Calculated properties

Cu₆ZnO₈ (Fm3̄m), neutral oxygen vacancy defect, O-rich; DFT-r2SCAN; unrelaxed formation energy 2.54 eV; change of net moment -0.7 μB
Na2PtSe2 (Cmc21); r2SCAN with HSE06 band edges; p type limit above valence band -0.58 eV; n type limit below conduction band 0.25 eV
strontium iron tungstate (P2₁/c); r2SCAN+U; volume 13 Å³ per atom [lab value: volume 12.57 Å³/atom (diffraction)]
C8H14ClGaN6S2 (P-1), Ga vacancy, in equilibrium with the phases into which the crystal would decompose; r2SCAN+rVV10 with HSE06 band edges; formation energy with Fermi level in mid gap 3.25 eV